Simulation summary

Task: estimate the GGA-PBEsol result for Zr36Au17C18P [P-6m2].
Answer: K_0 161 GPa

Task: estimate the r²SCAN result for a neutral V_N center in SnZn19CuGe19N40 [P1] (nitrogen chemical potential at its upper limit).
Answer: defect formation energy 0.82 eV

Task: estimate the r²SCAN, harmonic result for PtBa35O36 [Amm2].
Answer: minimum optical phonon frequency at q = 0 (r2SCAN, imaginary given as negative) 40 cm⁻¹, largest vibrational wavenumber at the Brillouin-zone centre (r2SCAN, LO shift omitted) 469 cm⁻¹, lowest cell-doubling phonon frequency (r2SCAN, negative if imaginary) 23 cm⁻¹, wavenumber of the largest imaginary mode at the r²SCAN level (written as negative, 0 if absent) 0 cm⁻¹, ω_max (r2SCAN) 469 cm⁻¹ and avg. phonon freq. (DFT, r2SCAN) 180 cm⁻¹

Q: What does r²SCAN give for SnRhTm [P-62m]?
A: The modulus of rigidity is 49 GPa and the Young's modulus (Y) is 130 GPa.

Q: What does r²SCAN give for ordered Cs0.5Rb0.5LaThTiO6 [Pmma]?
A: The modulus of rigidity is 43 GPa and the Young's modulus (Y) is 109 GPa.

Q: What does GGA-PBEsol give for In26AgAs26I [R3m]?
A: The atomic volume is 28.4 Å³ per atom.

Q: What does r²SCAN give for a PdRuHf2As2(001) slab [I-42d] (remark: may be polar)?
A: The surface formation energy is 1.81 J/m2.

Task: estimate the G0W0 with spin-orbit coupling result for Mg2Sr2As2S [R-3m].
Answer: calculated band-gap energy 2.54 eV

Task: estimate the r²SCAN result for Nb2TaO7F [Pmmn].
Answer: atomic volume 14.4 Å³ per atom

Task: estimate the r²SCAN result for Sn2InIr6B3 [Pmma].
Answer: net magnetic moment μ 0.00 μB per atom

Q: What does r²SCAN give for a TlPdTb(11-21) slab [P-62m]?
A: The surface formation energy is 1.03 J/m2.

Task: estimate the r²SCAN+rVV10 result for GaBa4KAs2Te3 [P2_1/c].
Answer: calculated band-gap energy 1.45 eV

Task: estimate the r²SCAN result for Hf16Ta2CdGa4C12Bi4 [P2/m].
Answer: ⟨γ⟩_Wulff 0.20 J/m2, percentage area of the main crystallographic form in the equilibrium habit 92 %, flatness of the equilibrium crystal habit 20.33, degree of elongation of the equilibrium particle shape 1 and sphericity of the Wulff shape 0.29

Q: What does r²SCAN give for LiTlBa2Mg4W2O24P4 [R3]?
A: The volumetric mass density is 4.99 g/cm^3, the energy above the lowest-energy combination of other phases is 55 meV/atom and the E_coh per atom is 5.58 eV per atom.

Task: estimate the r²SCAN result for an Al2ZnNb(212) slab [P4/mmm].
Answer: work function 4.34 eV

Task: estimate the r²SCAN+U result for a WAl2O6(110) slab [P4_2/mnm].
Answer: surface formation energy 1.02 J/m2

Q: What does r²SCAN+rVV10 give for a W2As3S4(10-12) slab [P312] (remark: may be polar)?
A: The surface formation energy is 0.91 J/m2.

Q: What does r²SCAN give for TiThSi [I4/mmm]?
A: The ΔH_f is -0.62 eV per atom.

Task: estimate the r²SCAN result for a Ti3B8O6N8(001) slab [P-1].
Answer: ionization potential 5.76 eV

Task: estimate the r²SCAN result for SrMg3Pt2Ga2 [P3m1].
Answer: atomic volume 21.3 Å³ per atom

Task: estimate the r²SCAN result for the (001) surface of TiO2(B) [C2/m] (on: cation).
Answer: cation-site H2O adsorption energy -0.56 eV, cation-site NH3 adsorption energy -0.72 eV and cation-site adsorption energy of H2O relative to that of NH3 0.16 eV

Q: What does r²SCAN give for La2WO6 [C2/c]?
A: The atomic volume is 14.7 Å³ per atom.
Experimentally, La2WO6 (Pmn21) has a volume of 15.04 Å³/atom (298 K, diffraction).

Q: What does r²SCAN+rVV10 give for a Mg4As2O(011) slab [Pnma]?
A: The ionization potential is 4.30 eV.

Q: What does r²SCAN give for Sc8TlSe3S9 [Cm]?
A: The net magnetic moment μ is 0.00 μB per atom.

Task: estimate the r²SCAN result for CuTiRuO6 [P42nm].
Answer: volumetric mass density 5.55 g/cm^3, energy above the lowest-energy combination of other phases 52 meV/atom, E_coh per atom 5.19 eV per atom and total density of states (TDOS) at E_F 0.17 per eV per atom

Q: What does r²SCAN give for BaThW4Si4C2 [P4/mmm]?
A: The surface energy of the most stable facet and termination is 0.16 J/m2 and the work function ϕ of the energetically favoured termination of the easiest-to-form crystal face is 2.14 eV.

Q: What does r²SCAN+rVV10 give for a CdLa2Se4(100) slab [I-42d]?
A: The surface formation energy is 0.60 J/m2.

Q: What does HSE give for In2Ca8O11 [Cmcm]?
A: The calculated band-gap energy is 4.20 eV.

Q: What does r²SCAN+rVV10 give for Al2MgGe4As2Te2 [P-3m1]?
A: The calculated band-gap energy is 0.00 eV.

Q: What does HSE give for ordered InTe0.25Se0.75 [R-3m]?
A: The calculated smallest direct band-gap energy E_g,dir is 1.03 eV and the calculated band-gap energy (incl. SOC) is 0.98 eV.

Q: What does r²SCAN+rVV10 give for Ag3TaSe4 [P-43m]?
A: The ΔH_f is -0.43 eV per atom.

Q: What does GGA-PBEsol give for YbNiIn2 [Cmcm]?
A: The atomic volume is 20.2 Å³ per atom.